When Ga₂S₂Te (I4₁md) (P = 2 GPa) is calculated with PBE+D3, the volume is 24.4 Å³ per atom.

When BaSrRu₂O₆ (Amm2) (uniaxially strained by +1% along [100]) is calculated with PBE, the volume is 13.0 Å³ per atom.

When YSc2InN4 (P4mm) is calculated with PBE, the volume is 12.8 Å³ per atom.

When cadmium antimonide (CdSb) (P6₃mc) is calculated with PBE, the volume is 33.1 Å³ per atom. Measurements on CdSb (Pbca) find a volume of 28.46 Å³/atom (diffraction).

When VAl₃O₆ (R3) is calculated with PBE, the volume is 9.2 Å³ per atom.

We ran PET-MAD-S 1.6 (machine-learned potential) on TiZrC₂ (P4/mmm) and found that its volume is 11.8 Å³ per atom.

When FeIr₃Ni₂ (P3m1) is calculated with PBE, the volume is 12.8 Å³ per atom.

We ran PBEsol on GaBAs2 (R3m) (+3% biaxial strain in the (0001) plane) and found that its volume is 19.0 Å³ per atom.

We ran PBEsol on SnSi₃S₈ (Pmmm) and found that its volume is 18.8 Å³ per atom.

We ran PBE on InGaAlN₃ (Imm2) (biaxially strained by +1.2% in the (001) plane) and found that its volume is 12.9 Å³ per atom.

When HfO2 (P-3m1) is calculated with LDA, the volume is 13.5 Å³ per atom. In the lab, HfO2 (P21/c) shows a volume of 11.53 Å³/atom (diffraction).

When GeSi₃O₈ (C2) (uniaxially strained by -1% along [010]) is calculated with RPBE, the volume is 15.7 Å³ per atom.

We ran PBEsol on SnSiO₄ (C222₁) (biaxially strained by -2% in the (001) plane) and found that its volume is 15.6 Å³ per atom.

When HfTiWN₃ (P3m1) is calculated with PBE, the volume is 10.5 Å³ per atom.

We ran PBE on Hg₂Zn₂S₃Se (Pm) and found that its volume is 24.3 Å³ per atom.

We ran PET-MAD-S 1.6 (machine-learned potential) on CuInAsCl (I212121) and found that its volume is 24.4 Å³ per atom.

When β-cobalt (NM calculation) is calculated with PBEsol, the volume is 9.8 Å³ per atom. Measurements on Co (Fm-3m) find a volume of 11.13 Å³/atom (291 K, diffraction).

We ran PBE on copper(II) selenide (CuSe) (F-43m) and found that its volume is 20.8 Å³ per atom. Experiment gives CuSe (P63/mmc) a volume of 19.31 Å³/atom (diffraction).

We ran MACE-MPA-0 (machine-learned potential) on nickel oxide (NiO) (R-3m) (biaxially strained by +1.2% in the (11-20) plane) and found that its volume is 9.7 Å³ per atom. When unstrained NiO (Fm-3m) is measured, the volume is 9.11 Å³/atom (diffraction).

When w-boron nitride (P6₃mc) is calculated with r2SCAN, the volume is 5.9 Å³ per atom. When BN (F-43m) is measured, the volume is 5.91 Å³/atom (diffraction).

We ran PBEsol on InBN₂ (R3m) and found that its volume is 10.4 Å³ per atom.

We ran SevenNet-0 (machine-learned potential) on Co₂NiSi₆ (P-3m1) (biaxially strained by -3.6% in the (0001) plane) and found that its volume is 12.7 Å³ per atom.

We ran SevenNet-l3i5+D3(BJ) (machine-learned potential) on K2NiF4-type potassium tetrafluoromanganate(II) (uniaxially strained by +0.75% along [110]) and found that its volume is 16.9 Å³ per atom.

We ran r2SCAN on TaC (F-43m) and found that its volume is 13.9 Å³ per atom. As measured, TaC (Fm-3m) has a volume of 11.04 Å³/atom (diffraction).

We ran rev-vdW-DF2 on SnO (Cmc21) and found that its volume is 18.0 Å³ per atom. As measured, it has a volume of 19.88 Å³/atom (diffraction).

We ran PET-OMat-S+D3(BJ) (machine-learned potential) on strontium lanthanum gallate (SrLaGaO₄) (I4mm) (biaxially strained by -1.5% in the (110) plane) and found that its volume is 13.2 Å³ per atom.

When aluminum tantalate (AlTaO₄) (P-4m2) is calculated with PBE, the volume is 10.1 Å³ per atom. In the lab, AlTaO4 (C2/m) shows a volume of 11.73 Å³/atom (diffraction).

When Ga₂TiO₅ (C2/c) (uniaxially strained by +1.6% along [010]) is calculated with PBE, the volume is 10.6 Å³ per atom.

We ran LDA on VCoSi (F-43m) (biaxially strained by +1% in the (001) plane) and found that its volume is 12.7 Å³ per atom. Experimentally, unstrained VCoSi (Pnma) has a volume of 12.23 Å³/atom (293 K, diffraction).

When selenium disulfide (SeS₂) (C2) (biaxially strained by -2% in the (010) plane) is calculated with PET-MAD-S 1.6+D3(BJ) (machine-learned potential) (remark: doubtful: it relaxed to a cell whose proportions differ from the given one's by over 8%), the volume is 25.8 Å³ per atom.

We ran LDA on LiAgPtSn (F-43m) and found that its volume is 15.8 Å³ per atom.

When AgCuCl₂ (R-3m) (P = 16 GPa) is calculated with PBE, the volume is 15.7 Å³ per atom.